Computed values

- intermetallic Gd2Ru7Tl2In14 in Cmmm, orthorhombic: PBE+U cell length a 12.41 Å, length of lattice vector b 20.07 Å, c-axis lattice parameter 4.448 Å
- intermetallic Fe3AuZn2 in P-3m1, trigonal: SevenNet-l3i5 (machine-learned potential) (remark: without LO-TO splitting) highest Γ-point phonon frequency 209 cm⁻¹
- Ca2FeNbO6 (calcium iron niobium oxide) in Pmm2, orthorhombic: GGA-PBE volume per atom 12 Å³ per atom
- rutile NiF2: GGA-PBEsol volume per atom 11 Å³ per atom [lab value: volume = 11.11 Å³/atom (diffraction)]
- intermetallic Fe2CoPt in R3m, rhombohedral: BLYP (remark: doubtful: it includes the strain energy of another functional's geometry) enthalpy of formation 0.0 eV per atom
- HfN (hafnium nitride) in P63/mmc, hexagonal: GGA-PBE bulk modulus B0 254 GPa [lab value: HfN (Fm-3m): bulk modulus = 260 GPa]
- Sn2GeSiO8 in Cmm2, +1.5% biaxial strain in the (010) plane: MACE-MPA-0 (machine-learned potential) (remark: without LO-TO splitting) highest Γ-point phonon frequency 776 cm⁻¹
- Cr3V2N5 (chromium vanadium nitride) in R-3m, rhombohedral, P = 15 GPa: GGA-PBEsol spin polarization near the Fermi level 3.95 %, maximum local spin moment 2.115 Bohr magnetons